Computed values

formula & symmetry & system & experiment & functional & remark & result \\
\hline
BN & Fmm2, orthorhombic & two-dimensional (2D) nanosheet, 1 layer thick & BN (hexagonal, trilayer, P63/mmc): band gap 6.2 eV (few layers, doped, 3 layers, 4.7 K, scanning tunnelling spectroscopy) & HSE06@PBE & - & calculated VBM–CBM gap 5.65 eV \\
TiNiGe & Pnma, orthorhombic & - & - & SevenNet-l3i5 (machine-learned potential) & - & average volume per atom 14.0 Å³/atom \\
zincblende CdS(110) surface & F-43m, cubic & slab thickness = 6.3 Å & CdS (phase not stated): ionisation energy 6.7 eV (single crystal, (110) face, 1x1 surface) & GGA-PBE & - & ionization energy 5.89 eV \\
Al3As2P & I-4m2, tetragonal & - & - & r²SCAN & - & average volume per atom 22.0 Å³/atom \\
PbSnO2Cl2 & Pc, monoclinic & two-dimensional (2D) nanosheet, 1 layer thick & - & rev-vdW-DF2 & - & conduction band minimum below the vacuum level 5.05 eV \\
orthorhombic ZnSiN2 & - & substitutional germanium on the silicon site, 1 of 8 replaced & - & GGA-PBE & doubtful & substitution energy E_sub 2.47 eV \\
CdZnS2(11-20) surface & R3m, rhombohedral & slab thickness = 7.9 Å & - & GGA-PBE & - & ionization energy 6.02 eV \\
Ti8CN3 & Cmmm, orthorhombic & substitutional sulfur on the nitrogen site (site 2 of 2), 1 of 6 replaced & - & LDA & doubtful: it includes the strain energy of another functional's geometry & substitution energy E_sub 2.38 eV \\
MgZrTiO5 & Amm2, orthorhombic & substitutional nitrogen on the oxygen site (next to 2 Mg and 2 Ti), 5% N doping & - & LDA & - & net spin magnetisation per cell 1 μ_B; largest local magnetic moment (spin contribution) 0.787 μ_B \\
RuIr(110) surface & P4/mmm, tetragonal & slab thickness = 9.6 Å & - & LDA & - & DOS within ~0.2 eV of E_F 1.329 states/eV per atom \\
NiAl & - & (001) thin film, roughly 10 angstroms thick, using the ordered phase's crystallographic axes, outermost aluminum atoms replaced by tin & - & GGA-PBE & - & average nearest-neighbor distance 2.487 angstrom; thickness d from the bottommost to the topmost atom 9.223 angstrom; substituent–host NN distance in the slab 2.674 angstrom \\
hcp Au & P63/mmc & (0001) surface, 17.1 Å film & Au (fcc, Fm-3m): mean surface energy 1.4 J/m² (solid surface tension) & LDA & doubtful: it includes the strain energy of another functional's geometry & surface energy per unit area 1.48 J m-2 \\
HfTi2C3 & P-3m1, trigonal & substitutional tungsten on the titanium site, 25% W doping & - & r²SCAN & - & cell length a 3.140 angstrom; lattice constant c 7.691 angstrom; mean distance between the dopant and its 6 nearest neighbours 2.192 angstrom; lattice volume change on a per-atom basis -0.084 % \\
CoSi2 & R-3m, rhombohedral & neutral antisite cobalt on the silicon sublattice, -2.25% biaxial strain in the (111) plane, 24-atom supercell & - & GGA-PBEsol & - & average displacement of first-nearest-neighbor atoms away from the defect site -0.013 angstrom; largest displacement magnitude among host-lattice atoms 0.029 angstrom \\
SiS2-type BeBr2 & - & - & volume 26.77 Å³/atom (diffraction) & PBE+D3(BJ) & - & average volume per atom 26.3 Å³/atom \\
ScInGa2O6 & Cm, monoclinic & - & - & MACE-MPA-0+D3(BJ) (machine-learned potential) & - & average volume per atom 11.9 Å³/atom \\